Simulation summary

Experiment gives InTe (P63/mmc) a band gap of 1.8 eV (film, 2 layers, scanning tunnelling spectroscopy). HSE06@PBE predicts that hexagonal InTe (P6_3/mmc, no. 194) has a calculated energy band gap of 0.7 eV.